Calculated properties

Compound  Space group  System  lab value  Method  Remark  Result
ordered WS1.25Se0.75  Pm, monoclinic  +0.5% equibiaxial strain in (001)  -  GFN1-xTB (tight binding)  -  calculated minimum direct band gap 1.374 eV
KSrZrBiO6  F-43m, cubic  -  -  HSE06@PBE  -  calculated minimum direct band gap 2.932 eV
SnSi5  P3m1, trigonal  -  -  GW (G0W0 from PBE)  -  calculated minimum direct band gap 0.904 eV
gallium(III) phosphide  -  -  smallest direct gap = 2.78 eV (zincblende, 300 K)  LDA  -  calculated minimum direct band gap 1.663 eV
NaCuO  I4/mmm  +2% biaxial strain in the (001) plane  -  LDA  -  calculated minimum direct band gap 1.453 eV
HfGeO4  Pmmn  -  -  HSE06@PBE  -  calculated minimum direct band gap 3.192 eV
Cs2PtBr3F3  Fmm2, orthorhombic  same cell size and shape as Cs2PtCl3F3  -  PBE0  -  calculated minimum direct band gap 3.442 eV
HgZnSeTe  R3m, rhombohedral  (10-10) biaxial strain, ε∥ = -3%, ε⊥ = 0  -  HSE06  -  calculated minimum direct band gap 0.679 eV
ordered Ge0.125Si0.875  Pm, monoclinic  same cell size and shape as SnSi7  -  PBEsol  -  calculated minimum direct band gap 0.686 eV
ScInGa2O6  R3, rhombohedral  -  -  r2SCAN0  -  calculated minimum direct band gap 5.488 eV
Sn3GeSi2N8  Pm  -0.75% biaxial strain in the (100) plane  -  PBE0@PBE  -  calculated minimum direct band gap 3.294 eV
ScTaCl8  P2, monoclinic  -  -  HSE03  -  calculated minimum direct band gap 2.961 eV
Li3N  P6/mmm  -  -  PBEsol  -  calculated minimum direct band gap 1.297 eV
ZrSn3Se8  P-3m1, trigonal  uniaxial strain ε = -1.5% along [1-100]  -  PBE+D3(BJ)  doubtful: the gap is so narrow that the bands may be crossed or inverted  calculated minimum direct band gap 0.187 eV
HfZr2GeO8  I-4, tetragonal  +0.5% equibiaxial strain in (001)  -  HSE06@PBE  -  calculated minimum direct band gap 6.293 eV
hafnium orthosilicate  P2_1/c, monoclinic  -  -  mBJ  -  calculated minimum direct band gap 4.904 eV
BeZnSTe  Cm, monoclinic  +0.8% equibiaxial strain in (001)  -  HSE06@PBE  -  calculated minimum direct band gap 2.689 eV
24R-SiC  R3m  +3.6% shear strain between [0001] and [1-100]  unstrained SiC (3C, F-43m): smallest direct gap = 6.0 eV (298 K)  PBE+D3(BJ)  -  calculated minimum direct band gap 2.699 eV
MgP2SnS6  -  ultrathin sheet, strained -0.8% along both in-plane axes  -  HSE06@PBE  -  calculated minimum direct band gap 3.138 eV
indium(III) phosphide  -  -  band gap = 1.41 eV (zincblende, 0 K)  GW (G0W0 from PBE)  -  calculated minimum direct band gap 1.209 eV
cubic STO  -  P = 16 GPa  SrTiO3 (cubic perovskite, Pm-3m) at ambient pressure: smallest direct gap = 3.75 eV (Γ-Γ)  PBE  -  calculated minimum direct band gap 2.270 eV
AgH2OCl  Cmcm, orthorhombic  -  -  HSE06  -  calculated minimum direct band gap 3.607 eV
YSc4GaN6  C2, monoclinic  -  -  PBE  -  calculated minimum direct band gap 1.343 eV
LaTe2I2  -  ultrathin sheet  -  LDA  -  calculated minimum direct band gap 1.249 eV
rutile FeF2  P42/mnm  -1% biaxial strain in the (001) plane  unstrained FeF2 (rutile, P42/mnm): ordered moment = 4.05 μB (powder, for Fe, neutron diffraction)  HSE06  -  calculated minimum direct band gap 3.938 eV; maximum atom-resolved spin moment 3.724 μB
CuAu-type In0.5Ga0.5P  -  -  In0.5Ga0.5P (alloy, F-43m): band gap = 1.92 eV (298 K, totally disordered alloy, near 1:1 Ga:In)  LAK  -  calculated minimum direct band gap 1.635 eV
hafnium disulphide  -  ultrathin sheet  -  MS2  -  calculated minimum direct band gap 2.320 eV
Cd3SeTe2  Imm2, orthorhombic  +0.75% equibiaxial strain in (010)  -  r2SCAN  -  calculated minimum direct band gap 0.989 eV
YInSc2O6  R32, rhombohedral  -  -  mBJ  -  calculated minimum direct band gap 4.125 eV
ordered Ge0.75Si0.25O2  C2/m, monoclinic  uniaxially strained by -2.4% along [100], zero transverse strain  -  GW (G0W0 from PBE)  -  calculated minimum direct band gap 4.961 eV
Zn3SSe2  P3m1  -  -  GW (G0W0 from PBE)  -  calculated minimum direct band gap 2.487 eV
GeSnSi2O8  P3, trigonal  -  -  HSE06@PBE  -  calculated minimum direct band gap 4.583 eV